Computed values

revPBE gives CoNiSi [F-43m, #216] (constrained to the PtNiSi lattice) a total magnetic moment per atom of 0.66 μB per atom.

GGA-PBE gives Cs2AgSbCl6 double perovskite [Fm-3m] (+1.5% biaxial strain in the (001) plane) an average volume per atom of 32.7 Å^3/atom. In the lab, unstrained Cs2AgSbCl6 (Fm-3m) shows a volume of 30.32 Å³/atom (213 K, diffraction).

revTPSS gives CuAlO2 [P3m1] a mean carrier speed at the Fermi energy of 1.123 10⁵ m/s.

LAK predicts that Ir₄ZrGa₃ [Im-3m, #229] has an average volume per atom of 15.3 Å^3/atom.

PBE+SOC predicts that HfB2 [P6/mmm] (on the lattice of NbB2) has a N(E) within ~0.2 eV of EF of 0.095 states/eV per atom.

PBE+D3(BJ) gives TiReS₂Se₂ [Pm, #6] an a of 5.829 Å, a length of lattice vector b of 3.175 Å, a cell parameter along the c axis of 12.23 Å, a ρ_calc of 6.695 g/cc, a nearest-neighbor distance averaged over all atoms of 2.432 Å and a lattice angle β of the conventional cell of 91.16 °.

PBEsol+D3(BJ) predicts that ordered Ga₀.₄Al₀.₆P₀.₈As₀.₂ [Imm2, #44] has a calculated band-gap energy of 1.39 eV.

PBE+D3(BJ) gives wurtzite HgS [P63mc] an average volume per atom of 26.1 Å^3/atom. As measured, HgS (F-43m) has a volume of 25.05 Å³/atom (diffraction).

MACE-MPA-0 (machine-learned potential) gives spinel V₃O₄ (biaxially strained by +1.2% in the (001) plane) a strain energy of 1.592 meV/atom and an average in-plane stress (tensile positive) of 1.820 GPa.

GGA-PBEsol predicts that Zr₃CN₂ [P-3m1, #164] has an a of 3.252 Å, a cell parameter along the c axis of 7.938 Å, a ρ_calc of 7.165 g/cc, a nearest-neighbor distance averaged over all atoms of 2.282 Å, a distance from zirconium to the closest atom in its first coordination shell of 2.273 Å and a maximum distance from Zr to its first-shell neighbors of 2.326 Å.

r2SCAN+SOC predicts that HfWN₂ [P3m1, #156] has an average volume per atom of 13.1 Å^3/atom.

SevenNet-l3i5 (machine-learned potential) gives GeSnO₃ [Pm-3m, #221] a Hill shear modulus of 65.26 GPa, a Hill-averaged Young's modulus of 173.9 GPa, a C11 of 294.8 GPa, a C12 of 111.8 GPa, a C44 of 51.91 GPa and a Poisson's ratio (Hill) of 0.332.

PBEsol+D3 predicts that rutile MgF2 [P42/mnm] (+1.6% uniaxial strain along [110]) has a calculated lowest direct band-gap energy E_dir of 6.900 eV. Experiment gives unstrained MgF2 (P42/mnm) a band gap of 12.2 eV.

SevenNet-l3i5 (machine-learned potential) predicts that MnCoPd₃Cu₃ [Pmm2, #25] has an average volume per atom of 13.7 Å^3/atom.

GGA-PBE predicts that tetragonal Mn2Sb [P4/nmm] has a total magnetic moment per atom of 0.00 μB per atom. Measurements on Mn2Sb (P4/nmm) find a saturation moment per atom of 0.553 μB (polycrystal, SQUID magnetometry).

GGA-PBEsol predicts that CaYPS [P4/mmm, #123] (constrained to the CaYAsS lattice) has a nearest-neighbor distance averaged over all atoms of 2.848 Å and a ⟨d⟩ from the P site to its 6 NNs of 2.849 Å.

rigid-ion Morse (force field) predicts that titanium orthosilicate (TiSiO₄) [Cmmm, #65] (biaxially strained by +1.5% in the (010) plane, cell otherwise fixed) has a strain energy of 9.066 meV/atom and an average in-plane stress (tensile positive) of 9.965 GPa.

GGA-PBE predicts that KO [P-62m] has an average volume per atom of 18.9 Å^3/atom. In the lab, KO (Cmce) shows a volume of 19.10 Å³/atom (diffraction).

HSE06@PBE predicts that Au₂AsPO₈ [C2, #5] (biaxially strained by +1.5% in the (001) plane) has a calculated lowest direct band-gap energy E_dir of 3.496 eV.

PET-OMat-S (machine-learned potential) gives TaWO₄ [I4₁md, #109] (remark: doubtful: it relaxed to a cell whose proportions differ from the given one's by over 8%) a bulk modulus B of 201 GPa.

GGA-PBE gives nickel monoaluminide (NiAl) [R-3m, #166] a N(E) within ~0.2 eV of EF of 0.410 states/eV per atom and a mean carrier speed at the Fermi energy of 6.225 10⁵ m/s.

RPBE predicts that Cu3Mn [Pmmm] (remark: not the ground state) has a total magnetic moment per atom of 0.93 μB per atom.

r2SCAN+D3(BJ) gives ordered GaSe₀.₇₅S₀.₂₅ [P3m1, #156] a directionally averaged hole effective mass (harmonic mean) of 0.359 m_0.

PET-OMAD-S (machine-learned potential) gives WMoSi4 [C2/m] (+1% biaxial strain in the (001) plane) a strain energy of 3.598 meV/atom and an average in-plane stress (tensile positive) of 4.379 GPa.